Task: estimate the HSE06@PBE result for hexagonal MoSeTe (No. 187) (+1.2% biaxial strain in the (0001) plane).
Answer: calculated minimum vertical band gap 1.012 eV

Task: estimate the HSE06 hybrid DFT result for cuprite (Cu<sub>2</sub>O).
Answer: calculated minimum vertical band gap 2.097 eV
When it is measured, the band gap is 2.06 eV (cuprite).

Task: estimate the DFT (PBEsol) result for Ru4Ge3Sn (R3) (+0.8% biaxial strain in the (0001) plane) (remark: doubtful: the gap is so narrow that the bands may be crossed or inverted).
Answer: calculated minimum vertical band gap 0.166 eV

Task: estimate the DFT (PBE) result for brookite (TiO<sub>2</sub>) (+5.4% shear strain between [010] and [001]).
Answer: calculated minimum vertical band gap 2.526 eV
In experiments on unstrained TiO2 (brookite, Pbca), the band gap is 3.0 eV.

Q: What does WC give for MgHgSeTe (R3m)?
A: The calculated minimum vertical band gap is 0.205 eV.

Task: estimate the GW (G₀W₀@LDA) result for tetragonal ordered CdSe<sub>0.5</sub>S<sub>0.5</sub> (No. 115).
Answer: calculated minimum vertical band gap 1.322 eV

Task: estimate the r2SCAN meta-GGA result for rhombohedral PbCO<sub>3</sub> (No. 160).
Answer: calculated minimum vertical band gap 3.999 eV
When PbCO3 (Pnma) is measured, the band gap is 4.4 eV.

Task: estimate the rSCAN result for monoclinic ordered InP<sub>0.375</sub>As<sub>0.625</sub> (No. 6).
Answer: calculated minimum vertical band gap 0.341 eV

Task: estimate the GW (G₀W₀@PBE) result for cubic TiSrO<sub>3</sub> (No. 221) (+0.5% uniaxial strain along [001]).
Answer: calculated minimum vertical band gap 3.539 eV
Experimentally, unstrained TiSrO3 (cubic perovskite, Pm-3m) has a smallest direct gap of 3.75 eV.

Q: What does AM05 give for rock-salt RbBr (Fm-3m)?
A: The calculated minimum vertical band gap is 4.357 eV.
As measured, RbBr (Fm-3m) has a band gap of 7.2 eV.

Task: estimate the GW (G₀W₀@PBEsol) result for rhombohedral Mg<sub>2</sub>AsI (No. 160) (-1.5% uniaxial strain along [11-20]).
Answer: calculated minimum vertical band gap 1.543 eV

Task: estimate the HSE03 result for an atomically thin sheet of In<sub>3</sub>SbSe<sub>6</sub> (on the lattice of Bi3SbSe6).
Answer: calculated minimum vertical band gap 1.572 eV

Task: estimate the HSE03 result for orthorhombic CuNaH<sub>2</sub>S<sub>2</sub> (No. 49) (-1% biaxial strain in the (010) plane).
Answer: calculated minimum vertical band gap 2.764 eV

Task: estimate the HSE06@PBE result for theta-Al<sub>2</sub>O<sub>3</sub> (+2% biaxial strain in the (001) plane, other dimensions held).
Answer: calculated minimum vertical band gap 6.126 eV
In the lab, unstrained Al2O3 (α, R-3c) shows a band gap of 8.8 eV (300 K).

Q: What does HSE06 hybrid DFT give for tetragonal HfLaKO<sub>4</sub> (No. 129)?
A: The calculated minimum vertical band gap is 5.124 eV.

Task: estimate the PBE+D3(BJ) result for trigonal Se (No. 152).
Answer: calculated minimum vertical band gap 0.510 eV
Experiment gives it a smallest direct gap of 1.95 eV (at an unstated temperature).

Q: What does GW (G₀W₀@PBEsol) give for ZnO (F-43m)?
A: The calculated minimum vertical band gap is 1.972 eV.
Measurements on ZnO (F-43m) find a band gap of 3.27 eV (zinc blende).

Q: What does revPBE give for w-BN (P63mc) (+1.2% uniaxial strain along [1-100])?
A: The calculated minimum vertical band gap is 8.060 eV.
As measured, BN (hexagonal (layered), P63/mmc) has a smallest direct gap of 6.42 eV (film, 300 K, photocurrent excitation spectroscopy).

Task: estimate the HSE06@PBE result for cubic ZnTe.
Answer: calculated minimum vertical band gap 1.898 eV
In the lab, it shows a band gap of 2.25 eV (sphalerite, at Γ).

Task: estimate the vdW-DF result for orthorhombic Al<sub>2</sub>GaP<sub>2</sub>N (No. 44).
Answer: calculated minimum vertical band gap 0.951 eV

Q: What does TASK give for wurtzite SiC (+3% biaxial strain in the (0001) plane)?
A: The calculated minimum vertical band gap is 4.615 eV.
Experimentally, unstrained SiC (3C, F-43m) has a smallest direct gap of 6.0 eV (298 K).

Task: estimate the DFT (PBE) result for CO2 (P6222).
Answer: calculated minimum vertical band gap 6.244 eV

Q: What does DFT (PBE) give for K5CuS3 (P-62m) (on the lattice of K5NaS3)?
A: The calculated minimum vertical band gap is 0.576 eV.

Q: What does HSE06 hybrid DFT give for InGa3Te2Se2 (P3m1) (at 1 GPa) (remark: doubtful: the step to a band edge, which was taken from another method's bands, may not hold here)?
A: The calculated minimum vertical band gap is 0.573 eV.